Simulation summary

Formula	Symmetry	Method	Result	experimental value
Ag8SiS6	Pna21	r²SCAN	elastic constant (C11) 73.7 GPa; elastic constant (C12) 41.7 GPa; elastic constant (C13) 43.7 GPa; elastic constant (C22) 59.7 GPa; elastic constant (C23) 43.3 GPa; elastic constant (C33) 62.6 GPa	-
Fr5NbO4F2	Amm2	r2SCAN+rVV10	energy of formation -2.5 eV/atom	-
TaNbIr2Ge2	Pm	r2SCAN shifted to the HSE06 gap	refractive index at 589 nm (at 5° from a) 4.88; refractive index at 589 nm (along b) 4.89; refractive index at 589 nm (nearly perpendicular to the ab plane) 4.91	-
Ba3Sb2O	Pbam	r2SCAN+rVV10	energy above hull 0.0 meV/atom; cohesive energy 4.31 eV/atom; density 5.55 g/cm³; formation energy with spin-orbit coupling -1.789 eV/atom	-
ScFe3C	Pm-3m	r²SCAN	unscreened plasma energy of free electrons 2.72 eV; lowest plasmon 12.60 eV; sunlight absorbed by an opaque piece 51 %; daylight through a 10 nm film 31 %; mean interband ε2 from 800 to 2500 nm 24	-
Sc4Mg5Hf	P4/mmm	r²SCAN	energy of formation 0.0 eV/atom	-
Ba2FePtO6	R-3m	r2SCAN+U	states at the Fermi level per eV per atom of its element (Ba 5d) 0.048; states at the Fermi level per eV per atom of its element (Fe 3d) 0.067; states at the Fermi level per eV per atom of its element (Pt 5d) 1.08; states at the Fermi level per eV per atom of its element (O 2p) 0.32	-
CaAu5Zn2	Immm	r²SCAN	states at Fermi level with spin-orbit coupling 0.35 per eV per atom	-
ScCuAg	P4/mmm	r²SCAN	nearest neighbours (Cu–Cu) 2.75 Å; nearest neighbours (Sc–Cu) 2.77 Å; nearest neighbours (Sc–Ag) 2.78 Å	-
C6H7ClIN	Pca21	r2SCAN+rVV10	volume 13 Å³/atom	volume 13.69 Å³/atom (123 K, diffraction)
PuRhH3	Pm-3m	r²SCAN	site moments (Pu) 4.87 μB; site moments (Rh) 0.03 μB	-
Be2SeS	P-4m2	r²SCAN	distance to the next valence band 0.00 eV	-